Within HSE06, GdYGaAlO6 [P-1, triclinic] (remark: without LO-TO splitting) is found to have a highest zone-center phonon of 711 cm⁻¹.
a (10-10)-oriented RuB2 surface [P63/mmc, hexagonal] (slab: large) was studied in r²SCAN, where its adsorption energy of H2O by r2SCAN equals -0.80 eV, its adsorption energy of NH3 by r2SCAN equals -1.53 eV and its adsorption energy of H2O less that of NH3 by r2SCAN equals 0.72 eV.
Within r²SCAN, NiCu3Ga [Cm] is found to have a formation energy of -0.11 eV per atom.
Mg23ZnSb4As4N8 [Pmm2, orthorhombic] was studied in r²SCAN, where its volume equals 15.6 Å³ per atom.
Within r²SCAN, V3Fe3Si2 [R-3m, rhombohedral] is found to have a bulk modulus of 175 GPa.
UNi4As2 [P42/mnm, tetragonal] (no spin) was studied in r²SCAN, where its calculated band gap equals 0.00 eV.
Within r²SCAN, GdTi4C2O4 [P2/c, monoclinic] is found to have a shear modulus of 97 GPa and a Young's modulus of 248 GPa.
Si4B4O7N4H2 [P-1] was studied in r²SCAN, where its density equals 1.95 g/cm³, its energy above competing phases equals 15 meV/atom and its cohesive energy equals 6.17 eV/atom.
ReZn5Al [Immm, orthorhombic] was studied in r²SCAN, where its volume equals 15.2 Å³ per atom.
Within r2SCAN+D4, SiTeS [P-1, triclinic] is found to have a density of 3.48 g/cm³.
Within r²SCAN, Bi4Ti9O18 [Pmmm, orthorhombic] is found to have a density of 6.07 g/cm³, an energy above competing phases of 69 meV/atom, a cohesive energy of 6.13 eV/atom and a states at Fermi level of 0.16 per eV per atom.
Within r²SCAN, La6Th2O8Te5 [I4/mmm, tetragonal] is found to have a volume of 22.4 Å³ per atom.
BaBe2As2 [P-3m1, trigonal] was studied in r2SCAN+rVV10, where its density equals 4.95 g/cm³, its energy above competing phases equals 117 meV/atom and its cohesive energy equals 3.90 eV/atom.
Within r²SCAN, NbTcO4 [Pbcn, orthorhombic] is found to have a formation energy of -2.27 eV per atom.
GeO2 [Pbcn] was studied in r²SCAN, where its density equals 6.27 g/cm³, its energy above competing phases equals 19 meV/atom and its cohesive energy equals 4.99 eV/atom. Experiment gives GeO2 (amorphous) a density of 3.629 g/cm³. Experiment gives GeO2 (phase not stated) a cohesive energy of 340.9 kcal/mol (atomization energy per formula unit).
LiY6Mg22 [R3m, rhombohedral] was studied in r²SCAN, where its bulk modulus equals 42 GPa.
Within r²SCAN, TaSi2AsP3 [Pnma, orthorhombic] is found to have a volume of 20.4 Å³ per atom.
The (11-21) surface of Pd3Pt3GeSb2 [P-62m] (slab: large) was studied in BEEF-vdW, on RPBE's structures (remark: relaxed again to a volume 10% larger than its try's), where its adsorption energy of O by BEEF-vdW equals 1.27 eV, its adsorption energy of OH by BEEF-vdW equals 0.11 eV and its adsorption energy of O less that of OH by BEEF-vdW equals 1.16 eV.
Within r²SCAN, CuMoO4-III is found to have a calculated band gap of 1.24 eV.
The (010) surface of CsCuS [Cmcm] was studied in r2SCAN+rVV10, where its semilocal ionisation energy equals 2.80 eV and its semilocal electron affinity equals 1.06 eV.
NaAg2Mg2Ga3S8 [P-4, tetragonal] was studied in derived from HSE06, and from the study of doping limits (r2SCAN, against HSE06's band edges), where its span between the two doping limits equals 0.91 eV.
PbTi2O6 [C2/m] was studied in HSE06, where its magnetic moment equals 0.00 μB per atom.
CuZr2S4 [Fd-3m] was studied in r²SCAN, where its shear modulus equals 33 GPa and its Young's modulus equals 89 GPa.
Within r2SCAN+rVV10, Sr5O4 [C2/m, monoclinic] is found to have a formation energy of -2.61 eV per atom.
double perovskite LiLa2NbO6 was studied in the study of doping limits (r2SCAN, against HSE06's band edges), where its p-type doping limit above the valence-band top equals 1.70 eV and its n-type doping limit below the conduction-band bottom equals 0.81 eV.
a (11-20)-oriented AlTaN2 surface [P63mc, hexagonal] was studied in r²SCAN, where its surface energy equals 1.96 J/m².
Within r²SCAN, pyrochlore Dy2Ti2O7 is found to have a bulk modulus of 208 GPa. As measured, it has a bulk modulus of 197 GPa (single crystal, resonant ultrasound spectroscopy).
Within r²SCAN, Ca2GdTaO6 double perovskite is found to have a formation energy of -3.43 eV per atom.
The (112) surface of K2NiF4-type Ca2GeO4 [I4/mmm] was studied in r²SCAN, where its surface energy equals 1.22 J/m².
ordered Mg0.8Hg0.2S [R3m, rhombohedral] was studied in HSE06, where its volume equals 23.3 Å³ per atom.
Within HSE06, HgCdSnGeAs4 [I-4, tetragonal] is found to have a calculated band gap of 0.00 eV.
Within r2SCAN+rVV10, Cd6GeTe8 [Imm2, orthorhombic] is found to have a calculated band gap of 0.00 eV.